DFT results

PbHfO3 [Pna21]; DFT-HSE06; computed minimum direct energy gap: 3.88 eV; vs lab value: PbHfO3 (perovskite, Pbam): band gap 3.4 eV (optical measurement)
AcOBr [P4/nmm]; DFT-HSE06; computed minimum direct energy gap: 5.37 eV
WRe2Se4 [P-1]; r2SCAN+rVV10; computed minimum direct energy gap: 1.41 eV
Li4NCl [R-3m]; DFT-HSE06; computed minimum direct energy gap: 3.04 eV
KH3F4 [R-3c]; DFT-HSE06; computed minimum direct energy gap: 10.13 eV
α-MgCl2; r2SCAN+rVV10; computed minimum direct energy gap: 6.35 eV; vs lab value: band gap 7.5 eV (estimated from Cl K X-ray emission and absorption spectra)
BaLa2PdO5 [P4/mbm]; DFT-HSE06; computed minimum direct energy gap: 4.30 eV
NaLuO2 [C2/m]; DFT-HSE06; computed minimum direct energy gap: 5.64 eV
matlockite-type CaHBr; DFT-HSE06; computed minimum direct energy gap: 5.37 eV
SrZnH4 [I41/a]; DFT-HSE06; computed minimum direct energy gap: 4.22 eV
ZnSnV2O8 [C2/m]; DFT-r2SCAN; computed minimum direct energy gap: 3.32 eV
lanarkite-type Pb2MoO5; DFT-r2SCAN; computed minimum direct energy gap: 3.33 eV